{"formula": "C3H5N5O3Zn", "sg": "Cc, No. 9", "xc": "r²SCAN+rVV10", "hole mass (along b) [m_e]": 7.6, "hole mass (along a) [m_e]": 9.6, "hole mass (normal to the ab plane) [m_e]": 28}
{"formula": "Hf2InBa3O9", "sg": "P-3m1, No. 164", "xc": "r2SCAN", "mean Bader basin volume (Ba) [Å³]": 22.6, "mean Bader basin volume (In) [Å³]": 11.0, "mean Bader basin volume (Hf) [Å³]": 9.7, "mean Bader basin volume (O) [Å³]": 13.8}
{"formula": "aluminium orthovanadate", "sg": "Cmcm, No. 63", "xc": "r2SCAN", "electron density of states mass [m_e]": 9.3, "effective density of conduction states at 300 K [per cm³]": 7.1e+20, "distance to the next conduction band [eV]": 0.00, "hole mass [m_e]": 2.1, "hole density of states mass [m_e]": 2.2, "effective density of valence states at 300 K [per cm³]": 7.9e+19}
{"formula": "Cu4BiBa2O8", "sg": "Cmmm, No. 65", "xc": "r2SCAN", "log moment slope with log volume": -0.17, "hydrostatic bulk modulus [GPa]": 112}
{"formula": "Co5B2P", "sg": "I4/mcm, No. 140", "xc": "r2SCAN", "interband ε2 (3 eV)": 12, "interband ε2 (5 eV)": 9.1}
{"formula": "AmLiCl4", "sg": "I4_1/a, No. 88", "xc": "r2SCAN", "nearest neighbours (Li–Cl) [Å]": 2.40, "nearest neighbours (Am–Cl) [Å]": 2.82}
{"formula": "Ag5InGa2", "sg": "Immm", "xc": "r2SCAN", "field gradient Vzz (In) [×10²¹ V/m²]": 3.07, "field gradient's asymmetry (In)": 0.56, "quadrupole coupling size (In) [MHz]": 57.3, "highest NQR line (In) [MHz]": 9.29, "field gradient Vzz (Ga) [×10²¹ V/m²]": 4.90, "field gradient's asymmetry (Ga)": 0.90}
{"formula": "Bi6PdRh", "sg": "C2/m, No. 12", "xc": "r²SCAN+rVV10", "resistivity times mean free path along worst axis [×10⁻¹⁶ Ω m²]": 36.2}
{"formula": "Sn2Zr2Sc", "sg": "P4/mbm, No. 127", "xc": "r2SCAN", "states at the Fermi level per eV per atom of its element (Sc 3d)": 0.78, "states at the Fermi level per eV per atom of its element (Zr 4d)": 0.78, "states at the Fermi level per eV per atom of its element (Sn 5s)": 0.006, "states at the Fermi level per eV per atom of its element (Sn 5p)": 0.14}
{"formula": "Fr3TiTe3", "sg": "C2/m", "xc": "r²SCAN+rVV10", "largest spin moment within a sphere [μB]": 0.47}
{"formula": "SrPuNbO6", "sg": "P-31c", "xc": "r²SCAN shifted to the HSE06 gap", "refractive index at 589 nm (across c)": 2.16, "refractive index at 589 nm (along c)": 1.91}
{"formula": "Ti6Pd5Sn", "sg": "Immm", "xc": "r2SCAN", "formation energy [eV/atom]": -0.51}
{"formula": "Ru3Ta2Ge", "sg": "P4/mmm, No. 123", "xc": "r2SCAN", "electrons per atom (filled shells, Ge 4p)": 2.7, "band centre from the Fermi level (filled shells, Ge 4p) [eV]": -5.01}
{"formula": "NiCdRb2Cl6", "sg": "R-3m, No. 166", "xc": "r²SCAN+U+rVV10", "volume [Å³/atom]": 25.7}
{"formula": "Ba2Rh2Sn3", "sg": "C2/m", "xc": "r2SCAN", "resistivity times mean free path along worst axis [×10⁻¹⁶ Ω m²]": 34.4}
{"formula": "Fe2Sr2LiN3", "sg": "C2/c, No. 15", "xc": "r²SCAN shifted to the HSE06 gap", "refractive index at long wavelengths": 2.79, "electronic permittivity": 7.76, "refractive index at 589 nm": 3.28, "birefringence at long wavelengths": 0.528, "birefringence at 589 nm": 1.012, "onset of direct absorption at 1 per μm [eV]": 1.69}
{"formula": "SrCaMnRuO6", "sg": "P21", "xc": "r²SCAN+U", "resistivity times mean free path along worst axis [×10⁻¹⁶ Ω m²]": 109, "spin polarisation of current [%]": 100}
{"formula": "In9Au2Ca3", "sg": "Immm, No. 71", "xc": "r2SCAN", "states at the Fermi level per eV per atom of its element (Ca 3d)": 0.28, "states at the Fermi level per eV per atom of its element (Au 5d)": 0.069, "states at the Fermi level per eV per atom of its element (In 5s)": 0.059, "states at the Fermi level per eV per atom of its element (In 5p)": 0.22}
{"formula": "Sn5GaIn", "sg": "P4/mmm, No. 123", "xc": "r2SCAN", "reflectance (450 nm) [%]": 84, "reflectance (550 nm) [%]": 84, "reflectance (633 nm) [%]": 85, "reflectance (650 nm) [%]": 85}
{"formula": "Ir9Ta2Sc", "sg": "P4/mmm, No. 123", "xc": "r2SCAN", "states at the Fermi level per eV per atom of its element (Sc 3d)": 0.19, "states at the Fermi level per eV per atom of its element (Ta 5d)": 0.21, "states at the Fermi level per eV per atom of its element (Ir 5d)": 0.52}
{"formula": "La2CaSe4", "sg": "Cmcm, No. 63", "xc": "r²SCAN+rVV10", "quadrupole coupling size (La) [MHz]": 19.0, "highest NQR line (La) [MHz]": 4.03}
{"formula": "Mg3Y9C2", "sg": "P-3m1, No. 164", "xc": "r2SCAN", "bulk modulus [GPa]": 54}
{"formula": "V3O4F2", "sg": "P-1, No. 2", "xc": "r²SCAN+U", "electron mass (at 12° from c) [m_e]": 1.9, "electron mass (at 16° from [110]) [m_e]": 3.3, "electron mass (at 4° from [1−10]) [m_e]": 10}
{"formula": "La3WO6Cl3", "sg": "P63/m", "xc": "r2SCAN", "computed least direct gap [eV]": 3.60, "computed band gap with spin-orbit coupling [eV]": 3.59, "experiment": "optical gap = 3.84 eV (powder, diffuse reflectance)"}